formula	symmetry	method	remark	formation energy from the elements [eV/atom]	expt.
Sm2Co5B2C2	Pbam, No. 55	DFT (PBE)	-	0.01	-
VW2MoSi8	Cmmm, No. 65	DFT (PBE)	doubtful: it includes the strain energy of another functional's geometry	-0.40	-
K2TaNbO6	Pmm2, No. 25	DFT (PBE)	-	-2.62	-
ScSb3Se3Te3	Cm, No. 8	DFT-LDA	doubtful: it includes the strain energy of another functional's geometry	-0.43	-
CdMg2Bi2	P-3m1, No. 164	r2SCAN+D3(BJ)	-	-0.12	-
NaNbWO6	Imma, No. 74	r2SCAN meta-GGA	-	-2.47	-
TaWMoP3	Amm2, No. 38	DFT (PBEsol)	-	-0.75	-
TiCuAs	P6_3/mmc, No. 194	vdW-DF	doubtful: it includes the strain energy of another functional's geometry	-0.19	-
GeSnO4	Cmmm, No. 65	DFT (PBEsol)	doubtful: it includes the strain energy of another functional's geometry	-1.71	-
FeNiHgPb	P4mm, No. 99	DFT (PBEsol)	-	0.40	-
niobium arsenide	P6_3/mmc, No. 194	DFT (PBE)	doubtful: it includes the strain energy of another functional's geometry	-0.43	-
Ta4WVC6	P3m1	DFT (PBEsol)	doubtful: it includes the strain energy of another functional's geometry	-0.48	-
Zn4SeTe3	R3m, No. 160	PET-MAD-S 1.6 (machine-learned potential)	-	-0.64	-
Mg3SeTe2	Imm2, No. 44	DFT (PBEsol)	-	-0.94	-
Sn5S9Se	P3m1, No. 156	PBE+D3(BJ)	-	-0.51	-
18H-SiC	P3m1	PBE+D4	doubtful: it includes the strain energy of another functional's geometry	-0.33	SiC (F-43m): formation enthalpy -73.1 kJ/mol (give or take 0.033, at 298 K)
In2GaN3	P3m1, No. 156	DFT (PBEsol)	-	-0.13	-
Sc2BN3	C2/m, No. 12	DFT-LDA	-	-1.23	-
MnFe6Pd	P4/mmm, No. 123	DFT (PBEsol)	-	0.11	-
SrCaZr2O6	Imm2, No. 44	SevenNet-l3i5 (machine-learned potential)	-	-3.23	-
Cd4Rh2HgSi	R3m, No. 160	optB88-vdW	-	-0.05	-
zinc selenide	P4/nmm, No. 129	r2SCAN+rVV10	doubtful: it includes the strain energy of another functional's geometry	-0.63	ZnSe (F-43m): formation enthalpy -163.2 kJ/mol (298 K)
In3Al3NSb5	P3m1, No. 156	DFT-LDA	-	0.08	-
TaRu3C4	Cmmm	DFT (PBEsol)	doubtful: it includes the strain energy of another functional's geometry	0.50	-
Cs2PbSnICl5	Pmmm	DFT (PBE)	-	-1.42	-
MgCdCuO3	P3m1	PW91	doubtful: it includes the strain energy of another functional's geometry	-1.33	-
Mg2Zn3S4Se	R3m, No. 160	PET-OMAD-S (machine-learned potential)	-	-1.02	-
TiLi2Al	Fm-3m	SevenNet-l3i5 (machine-learned potential)	-	0.08	-
Al2Ga2PAs3	Pm, No. 6	PET-OMAD-S (machine-learned potential)	-	-0.39	-
In2GaAlSe6	P-6m2, No. 187	DFT-LDA	-	-0.46	-
Gd4HfSb9	P4/n, No. 85	PBE+U	-	-0.62	-
PbZn5STe5	P3m1, No. 156	PET-MAD-S 1.6 (machine-learned potential)	-	-0.55	-